{"formula": "cubic Pu4SeS3", "sg": "#221", "xc": "GGA-PBEsol", "magnetic moment [Bohr magnetons per atom]": 2.78}
{"formula": "monoclinic BaSeCl", "sg": "#12", "xc": "r²SCAN", "formation enthalpy [eV atom⁻¹]": -2.22}
{"formula": "monoclinic Ca2WSeO8", "sg": "#13", "case": "+1.5% uniaxial strain parallel to [100]", "xc": "GGA-PBEsol", "mean atomic volume [Å3/atom]": 12.7}
{"formula": "NbTi6Mo", "sg": "P4/mmm", "xc": "mBEEF", "calculated VBM–CBM gap [eV]": 0.00}
{"formula": "alpha-N", "sg": "Pa-3", "case": "started as P213", "xc": "PET-MAD-S 1.6+D3(BJ) (machine-learned potential)", "mean atomic volume [Å3/atom]": 21.6}
{"formula": "orthorhombic RhCu2", "sg": "#63", "case": "in the NiCu2 lattice", "xc": "GGA-PBEsol", "calculated VBM–CBM gap [eV]": 0.00}
{"formula": "trigonal HfTaSnS6", "sg": "#156", "xc": "rev-vdW-DF2", "formation enthalpy [eV atom⁻¹]": -1.11}
{"formula": "orthorhombic iron tetraboride", "case": "+1% uniaxial strain parallel to [010]", "xc": "r²SCAN", "d_max from Fe to its first coordination shell [Å]": 2.231, "mean transverse strain ε_trans [%]": -0.259}
{"formula": "monoclinic V4Pd5Pt3", "sg": "#5", "xc": "r²SCAN", "mean atomic volume [Å3/atom]": 14.3}
{"formula": "triclinic C9H5N", "sg": "#2", "case": "at 2 GPa", "experiment": "C9H5N (P-1) at ambient pressure: volume 11.28 Å³/atom (120 K, diffraction)", "xc": "rVV10", "mean atomic volume [Å3/atom]": 9.6}
{"formula": "monoclinic WSnTe4", "sg": "#8", "xc": "r²SCAN+SOC", "electronic density of states near the Fermi level (within about 0.2 eV) [states/eV per atom]": 0.532}
{"formula": "rhombohedral LaPdCuCd", "sg": "#160", "case": "in the LaPdCuZn lattice", "xc": "r²SCAN+SOC", "electronic density of states near the Fermi level (within about 0.2 eV) [states/eV per atom]": 0.551, "Fermi velocity averaged over the Fermi surface [10⁵ m/s]": 5.277}
{"formula": "Cu2Se3", "sg": "Cmcm", "xc": "rev-vdW-DF2", "reflectance at 589 nm [%]": 40.92, "n(589 nm)": 2.075, "imaginary part of the refractive index at 589 nm": 2.143, "n(193 nm)": 1.752, "imaginary part of the refractive index at 193 nm": 1.758}
{"formula": "tetragonal Ge4SSe2Te", "sg": "#121", "xc": "LAK", "electronic density of states near the Fermi level (within about 0.2 eV) [states/eV per atom]": 0.402}
{"formula": "triclinic C12H24N2S2", "sg": "#2", "xc": "rVV10", "mean atomic volume [Å3/atom]": 8.7}
{"formula": "Pb3SnS3Se", "sg": "R3m", "xc": "r²SCAN", "formation enthalpy [eV atom⁻¹]": -0.60}
{"formula": "rhombohedral ScCu2TaO6", "sg": "#146", "xc": "PBEsol+SOC", "remark": "doubtful", "magnetic moment [Bohr magnetons per atom]": 0.20}
{"formula": "Ti3SiO", "sg": "Pm-3m", "xc": "GGA-PBEsol", "Poisson's ratio from the Hill-averaged bulk and shear moduli": 0.466, "longitudinal wave velocity of the polycrystalline aggregate [km/s]": 6.421, "transverse wave speed c_T in a polycrystalline solid [km/s]": 1.616, "Θ_D (elastic) [K]": 233.5}
{"formula": "triclinic C18H16N2O4", "sg": "#2", "case": "-1% equibiaxial strain in (100)", "xc": "rVV10", "remark": "doubtful", "reciprocal of the direction-averaged inverse hole effective mass [m0]": 4.537}
{"formula": "TaFe6Ga", "sg": "P4/mmm", "xc": "TM", "remark": "doubtful: it includes the strain energy of another functional's geometry", "formation enthalpy [eV atom⁻¹]": -0.09}
{"formula": "orthorhombic C2N2S2Se", "sg": "#62", "case": "at 0.5 GPa", "xc": "optB88-vdW", "calculated minimum vertical band gap [eV]": 2.253}
{"formula": "trigonal TaSn3Se8", "sg": "#164", "xc": "HSE06+D3(BJ)", "electronic density of states near the Fermi level (within about 0.4 eV) [states/eV per atom]": 0.161}
{"formula": "tetragonal LaNiNb2O7Br", "sg": "#123", "xc": "PET-OMat-S (machine-learned potential)", "lowest optical phonon frequency at Γ (imaginary shown as negative) [cm^-1]": 31.59}
{"formula": "monoclinic Sr2Mg2SiGe", "sg": "#11", "xc": "LAK", "electronic density of states near the Fermi level (within about 0.4 eV) [states/eV per atom]": 0.068}